Computed values

* magnesium aluminum oxide (Imma): r2SCAN meta-GGA average volume per atom 9.4 Å^3/atom; vs experiment: MgAl2O4 (Fd-3m): volume 9.87 Å³/atom (diffraction)
* CaYCu (Cmcm): r2SCAN+rVV10 average volume per atom 28.1 Å^3/atom
* ErWB4 (Pbam): r2SCAN meta-GGA average volume per atom 10.4 Å^3/atom
* Ni9InSb2 (Cmcm): r2SCAN meta-GGA average volume per atom 12.6 Å^3/atom
* Zr4Sb2O11 (C2/c): r2SCAN meta-GGA average volume per atom 15.1 Å^3/atom
* InSbSe (Pm): r2SCAN meta-GGA average volume per atom 35.0 Å^3/atom
* CeOs4Sb12 (Im-3), no spin: r2SCAN meta-GGA average volume per atom 24.0 Å^3/atom
* Pb3O5 (Cmce): r2SCAN meta-GGA average volume per atom 15.2 Å^3/atom
* MgCo6Ge6 (P6/mmm): r2SCAN meta-GGA average volume per atom 12.8 Å^3/atom; vs experiment: volume 13.27 Å³/atom (diffraction)
* Li4Cu3Ni3Te2O16 (Cm): r2SCAN meta-GGA average volume per atom 9.9 Å^3/atom
* MgCdO2 (I-42d): r2SCAN meta-GGA average volume per atom 13.8 Å^3/atom
* NbTeSe (R3m): r2SCAN meta-GGA average volume per atom 26.0 Å^3/atom
* antiperovskite Sr3SbN: r2SCAN meta-GGA average volume per atom 27.9 Å^3/atom
* Zn4SeS3 (P-43m): r2SCAN+rVV10 average volume per atom 20.1 Å^3/atom
* KNb6S8 (P-3): r2SCAN meta-GGA average volume per atom 18.4 Å^3/atom
* cubic Na3SbSe4 (I-43m): r2SCAN+rVV10 average volume per atom 25.6 Å^3/atom; vs experiment: volume 26.38 Å³/atom (diffraction)
* tetrafluorosilane (I-43m): HSE06+D3 average volume per atom 15.9 Å^3/atom; vs experiment: volume 15.83 Å³/atom (diffraction)
* Hf2AlN MAX phase: revTPSS average volume per atom 15.5 Å^3/atom
* Bi8Rh8O27 (R3m): r2SCAN meta-GGA average volume per atom 12.4 Å^3/atom
* NbNiB2 (Pnma): r2SCAN meta-GGA average volume per atom 9.6 Å^3/atom
* Hf5Ge3N (P63/mcm), NSP calculation: r2SCAN meta-GGA average volume per atom 16.7 Å^3/atom
* MnCr2Se4 (C2/m): r2SCAN+rVV10 average volume per atom 19.9 Å^3/atom
* ScSn3 (Pm-3m), NSP calculation: r2SCAN+rVV10 average volume per atom 23.9 Å^3/atom
* CaAs2O6 (P-31m): r2SCAN meta-GGA average volume per atom 11.5 Å^3/atom
* Bi8Ge7MoTe20 (Cm): r2SCAN+rVV10 average volume per atom 31.0 Å^3/atom
* Pt5Ge2 (C2/c): DFT (PBEsol) average volume per atom 15.8 Å^3/atom
* KBiTe2 (R-3m): r2SCAN+rVV10 average volume per atom 36.4 Å^3/atom
* Sr2AgZn7 (Amm2): r2SCAN+rVV10 average volume per atom 20.1 Å^3/atom
* Bi7NbAs8S24 (P1): r2SCAN+rVV10 average volume per atom 23.9 Å^3/atom
* CdBe2Te3 (Cc): r2SCAN+rVV10 average volume per atom 26.0 Å^3/atom
* K3Ca2TaO6 (C2/m): r2SCAN meta-GGA average volume per atom 14.9 Å^3/atom
* Co2AsTe2 (P63/mmc): DFT (PBEsol) average volume per atom 18.2 Å^3/atom